Calculated properties

compound  space group  system  functional  remark  result  lab value
SnSiO4  C222_1  -  HSE06@PBE  -  calculated max. energy gap near E_F 4.840 eV; calculated gap between the highest occupied and lowest unoccupied levels 4.840 eV  -
AlP  Imm2  under -1% of biaxial strain in the (110) plane  PBEsol+D3  -  calculated max. energy gap near E_F 1.283 eV; calculated gap between the highest occupied and lowest unoccupied levels 1.283 eV  unstrained AlP (F-43m): band gap 2.5 eV (300 K)
Ga4PAs3  I-42m  neutral P vacancy, 32-atom cell  DFT (r2SCAN)  doubtful: the moment doesn't fit the electron count, so bands are partly filled on this k-mesh  calculated max. energy gap near E_F 0.477 eV; calculated gap between the highest occupied and lowest unoccupied levels 0.000 eV  Ga4PAs3 (alloy, F-43m): band gap 1.72 eV (film, photoluminescence)
Hf2S3Se  -  neutral Hf vacancy (next to 5 S and 1 Se) in a sheet, 36-atom cell  hybrid DFT (HSE06)  -  calculated max. energy gap near E_F 2.241 eV; calculated gap between the highest occupied and lowest unoccupied levels 2.241 eV  -
MgZnSi2N4  Pc  neutral Zn-on-Mg antisite, 32-atom cell  r²SCAN+D3(BJ)-ATM  -  calculated max. energy gap near E_F 4.020 eV; calculated gap between the highest occupied and lowest unoccupied levels 4.020 eV  -
zinc-blende GaP  F-43m  -  rSCAN  -  calculated max. energy gap near E_F 1.972 eV; calculated gap between the highest occupied and lowest unoccupied levels 1.972 eV  band gap 2.25 eV (zincblende, indirect)
wurtzite aluminum nitride  -  C_N defect, 25% C-doped, under -0.5% (0001) epitaxial strain  vdW-DF-cx  -  calculated max. energy gap near E_F 2.333 eV; calculated gap between the highest occupied and lowest unoccupied levels 0.000 eV  undoped AlN (2H, P63mc): band gap 6.2 eV (300 K)
orthorhombic zinc silicon nitride  Pna2_1  Ge_Si defect, on 1 of 8 sublattice sites  HSE06@PBE  -  calculated max. energy gap near E_F 4.514 eV; calculated gap between the highest occupied and lowest unoccupied levels 4.514 eV  -
AlTaO4 (aluminum tantalate)  Cmmm  -  DFT (PBE)  -  calculated max. energy gap near E_F 1.900 eV; calculated gap between the highest occupied and lowest unoccupied levels 1.900 eV  -
InGaAl2N4  Pmm2  -  HSE06@PBE  -  calculated max. energy gap near E_F 2.954 eV; calculated gap between the highest occupied and lowest unoccupied levels 2.954 eV  -
GaAlAs2  R3m  -  DFT (PBEsol)  -  calculated max. energy gap near E_F 0.925 eV; calculated gap between the highest occupied and lowest unoccupied levels 0.925 eV  -
Ga4Te3Se  P3m1  Sb substituting for Te (site 2 of 3), 1 in 12  r²SCAN+D3(BJ)  doubtful: the moment doesn't fit the electron count, so bands are partly filled on this k-mesh  calculated max. energy gap near E_F 0.508 eV; calculated gap between the highest occupied and lowest unoccupied levels 0.000 eV  -
monoclinic GaAlO3  -  Pb_Ga defect, with 25% lead  hybrid DFT (HSE06)  -  calculated max. energy gap near E_F 1.531 eV; calculated gap between the highest occupied and lowest unoccupied levels 0.565 eV; total magnetization of the cell 0.992 Bohr magnetons; largest local magnetic moment (spin contribution) 0.243 Bohr magnetons  GaAlO3 (alloy, R-3c): band gap 6.45 eV (film, XPS energy-loss onset)
Sn3SiO8  Cmmm  neutral O vacancy (next to 3 Sn), 24-atom cell  DFT (LDA)  -  calculated max. energy gap near E_F 1.416 eV; calculated gap between the highest occupied and lowest unoccupied levels 1.416 eV  -
Mg2GeSiN4  Pc  In substituting for Ge, 1 in 4  PBE+D3  -  calculated max. energy gap near E_F 3.098 eV; calculated gap between the highest occupied and lowest unoccupied levels 0.000 eV  -
LiZnP  F-43m  -  HSEsol  -  calculated max. energy gap near E_F 1.820 eV; calculated gap between the highest occupied and lowest unoccupied levels 1.820 eV  band gap 2.04 eV (optical measurement at room temperature)
WMo3S8  P1  Sc_Mo defect (site 2 of 3), on 1 of 12 sublattice sites  hybrid DFT (HSE06)  -  calculated max. energy gap near E_F 0.561 eV; calculated gap between the highest occupied and lowest unoccupied levels 0.000 eV  -
HfSnSSe3  P3m1  -  PBE0  -  calculated max. energy gap near E_F 1.875 eV; calculated gap between the highest occupied and lowest unoccupied levels 1.875 eV  -
WSeTe  P6_3mc  V_Se^0 defect, supercell of 24 atoms  DFT (r2SCAN)  -  calculated max. energy gap near E_F 0.520 eV; calculated gap between the highest occupied and lowest unoccupied levels 0.520 eV  -
pyrochlore cadmium pyroantimonate  -  V_Sb^0 defect, supercell of 44 atoms  hybrid DFT (HSE06)  -  calculated max. energy gap near E_F 1.010 eV; calculated gap between the highest occupied and lowest unoccupied levels 0.285 eV; total magnetization of the cell 5 Bohr magnetons; largest local magnetic moment (spin contribution) 0.768 Bohr magnetons  -
Li2TaNbO6  R3  V_Li^0 defect (site 1 of 2), supercell of 40 atoms  DFT (PBE)  -  calculated max. energy gap near E_F 3.381 eV; calculated gap between the highest occupied and lowest unoccupied levels 0.000 eV  -
Tl5RbCl5Br  Pmmm  -  HSE06@PBE  -  calculated max. energy gap near E_F 3.310 eV; calculated gap between the highest occupied and lowest unoccupied levels 3.310 eV  -
Sc2InAlN4  Pmmm  In_Sc^0 defect, supercell of 32 atoms  DFT (PBE)  -  calculated max. energy gap near E_F 1.199 eV; calculated gap between the highest occupied and lowest unoccupied levels 1.199 eV  -
WMoS2Se2  Pm  Mo_W^0 defect (next to 4 S and 2 Se), supercell of 24 atoms  vdW-DF-cx  -  calculated max. energy gap near E_F 0.760 eV; calculated gap between the highest occupied and lowest unoccupied levels 0.760 eV  WMoS2Se2 (alloy, P63/mmc): optical gap 1.74 eV (nanostructure, UV-Vis absorbance)
anatase hafnium oxide  -  Sc_Hf defect, on 1 of 10 sublattice sites  DFT (PBE)  -  calculated max. energy gap near E_F 4.395 eV; calculated gap between the highest occupied and lowest unoccupied levels 0.000 eV  undoped HfO2 (phase not stated): band gap 5.8 eV (approximate)
LaYNb2O8  C2  Mo substituting for Nb (site 2 of 2), 1 in 4  DFT (PBE)  -  calculated max. energy gap near E_F 2.517 eV; calculated gap between the highest occupied and lowest unoccupied levels 0.126 eV  -
Bi2Se3O10  C2/c  -  mBJ  -  calculated max. energy gap near E_F 4.576 eV; calculated gap between the highest occupied and lowest unoccupied levels 4.576 eV  -
MgTaNbO6  P4_2nm  -  DFT (r2SCAN)  -  calculated max. energy gap near E_F 2.913 eV; calculated gap between the highest occupied and lowest unoccupied levels 2.913 eV  -
Pb5SeTe4  Fmmm  -  vdW-DF-C09  -  calculated max. energy gap near E_F 0.605 eV; calculated gap between the highest occupied and lowest unoccupied levels 0.605 eV  -
Sb4SeS5  P1  -  PBE+D3(BJ)  -  calculated max. energy gap near E_F 0.212 eV; calculated gap between the highest occupied and lowest unoccupied levels 0.212 eV  -
Al2BP3  P3m1  Se_P defect (next to 4 Al), with 8.33% selenium  DFT (r2SCAN)  -  calculated max. energy gap near E_F 1.101 eV; calculated gap between the highest occupied and lowest unoccupied levels 0.000 eV  -
Y2ScInN4  I-4m2  -  r²SCAN+rVV10  -  calculated max. energy gap near E_F 1.209 eV; calculated gap between the highest occupied and lowest unoccupied levels 1.209 eV  -